DFT results

The point defect Cl_i in Hf5O2N5 (C2/m) was studied in r2SCAN, where its Cl binding energy (one added atom) equals -4.35 eV, its relaxation volume Ω_rel of an interstitial chlorine atom equals 16.5 Å³ and its net cell magnetic moment change ΔM for one added Cl atom equals 0.00 μ_B.
Within r²SCAN, quasi-harmonic to first order, Hf3Nb2Ga3 (P6_3/mcm) is found to have a r2SCAN-calculated average linear thermal expansivity at T = 300 K of 7.4 10⁻⁶/K, a r²SCAN mean coefficient of linear thermal expansion (CLTE) between 300 and 1000 K of 7.7 10⁻⁶/K, a r2SCAN Grüneisen parameter γ at 300 K of 1.48, a (∂P/∂T)_V at 300 K (r2SCAN) of 3.19 MPa/K, a r2SCAN a-axis CTE at 300 K of 7.9 10⁻⁶/K and a r2SCAN lattice thermal expansion coefficient (1/b)(db/dT) at 300 K of 7.9 10⁻⁶/K.
Within r2SCAN, Rh18Zn10SiB8 (P4/mbm) is found to have a ΔEf of -0.50 eV atom⁻¹.
Within r²SCAN, of the electrons alone, at long wavelengths, indium tantalate (InTaO4) (C2/c) is found to have a birefringence δ of 0.159 and a refraction index of 2.164.
Within RPA, on RPBE's structures, the (131) surface plane of Ti2ZnGa3 (Cmmm) is found to have a RPA adsorption energy of CO of -1.33 eV.
In experiments on CuAlTe2 (I-42d), the band gap is 2.06 eV. CuAlTe2 (I-42d) was studied in QSGW, where its smallest direct gap from quasiparticle self-consistent GW equals 2.75 eV.
BaAg2SiTe4 (I222) was studied in HSE06, where its calculated direct gap Eg^dir equals 0.18 eV and its calculated fundamental gap including spin–orbit effects equals 0.27 eV.
Sm3SbO7 (Cmcm) was studied in r2SCAN (remark: 4f levels left out), where its calculated band gap equals 3.53 eV.
Within r2SCAN, lanthanum trialuminide (LaAl3) (Pm-3m) is found to have a modulus of rigidity (G) of 52 GPa and an E-modulus of 124 GPa.
Ho6Ga2Al (Immm) was studied in r2SCAN, where its ΔEf equals -0.48 eV atom⁻¹.
The (112) surface plane of Ho5Tl2Ga (I4/mcm) was studied in r2SCAN, where its surface energy σ equals 1.13 J/m².
Within r2SCAN, RaPt5 (P6/mmm) is found to have an atomic volume of 19.8 Å3/atom.
Experiment gives K2PdC2 (P-3m1) an optical gap of 2.55 eV (at the absorption edge's inflection point, at an unstated temperature, by diffuse reflectance, on a powder). Within HSE06, K2PdC2 (P-3m1) is found to have a calculated band gap of 2.27 eV.
Within HSE06, Cu2ZnSnSeS3 (P1) is found to have a calculated direct gap Eg^dir of 1.16 eV and a calculated fundamental gap including spin–orbit effects of 1.15 eV.
The (010) surface of V9Fe3Ga4 (Pm) was studied in r2SCAN, where its surface energy σ equals 2.20 J/m².
Ca26CdO27 (Fm-3m) was studied in r²SCAN0, where its ΔEf equals -3.14 eV atom⁻¹.
Within r2SCAN, CaMg3Al8 (P3m1) is found to have a DFT-r2SCAN OH adsorption energy of -1.46 eV, a chlorine adsorption energy calculated with the r²SCAN functional of -1.84 eV and a r2SCAN adsorption energy of Cl relative to that of OH of -0.379 eV.
PtV2S7 (C2/m) was studied in r²SCAN+D4, where its total magnetic moment per atom equals 0.01 μB per atom.
Within PBEsol, a dilute solid solution of tungsten in TaV2C2 (R-3m) is found to have a ΔH_sol(W on V site) of 0.43 eV, a heat of solution of tungsten on the vanadium sublattice at the solubility limit of 0.46 eV and a ΔV per W-for-V substitution of 1.9 Å³.
Within r²SCAN+rVV10, MgHg3Te4 (P-43m) is found to have a K0 of 42 GPa.
The (100) surface plane of MnGe2Se4 (C2/m) was studied in r²SCAN+rVV10, where its surface energy σ equals 0.13 J/m².
Within r2SCAN, Ti5Ga3 (P63/mcm) is found to have a K0 of 126 GPa.
MgBe2P2 (P-3m1) was studied in HSE06, where its ΔEf equals -0.57 eV atom⁻¹.
CaTi(SO4)3 (R3c) was studied in r2SCAN, where its atomic volume equals 14.6 Å3/atom.
Experimentally, Bi2SnTe4 (R-3m) has a bulk modulus of 35 GPa (synchrotron powder XRD in a diamond anvil cell). Within r²SCAN+rVV10, Bi2SnTe4 (R-3m) is found to have a K0 of 34 GPa.
Within r2SCAN, the (114) surface plane of Tl7Bi (I4/mmm) (remark: on (114), next to Bi and Tl) is found to have an Ea(H2(g) dissociative adsorption, r2SCAN) of 1.797 eV and a DFT-r2SCAN transition-state energy for bond cleavage in H2 of 1.80 eV.
ThPtGa3 (I4mm) was studied in r²SCAN+rVV10, where its modulus of rigidity (G) equals 53 GPa and its E-modulus equals 138 GPa.
Within HSE06, beta-K2SO4-type barium orthosilicate is found to have a calculated direct gap Eg^dir of 6.42 eV.
Within r2SCAN, the (101) surface plane of Rb2HgSiSe4 (I-42m) is found to have a surface energy σ of 0.30 J/m².
URuGa (P-62m) was studied in r2SCAN, where its theoretical density equals 12.36 g/cm^3, its energy relative to the most stable decomposition products equals -25 meV atom⁻¹, its crystal binding energy relative to isolated atoms equals 5.32 eV atom⁻¹ and its total DOS at the Fermi energy equals 0.94 per eV per atom.
Ti5Sn (Cmcm) was studied in r2SCAN, where its theoretical density equals 5.56 g/cm^3, its energy relative to the most stable decomposition products equals 17 meV atom⁻¹, its crystal binding energy relative to isolated atoms equals 4.66 eV atom⁻¹ and its total DOS at the Fermi energy equals 0.63 per eV per atom.
The point defect Ca_i in scheelite erbium orthovanadate was studied in the study of a defect (r²SCAN, against HSE06's band edges), where its defect formation energy (DFE) with EF at the center of the band gap, under defect-favoring growth conditions equals 3.08 eV and its ΔEf of the interstitial (EF at mid-gap, μ of the pure element) equals -0.71 eV.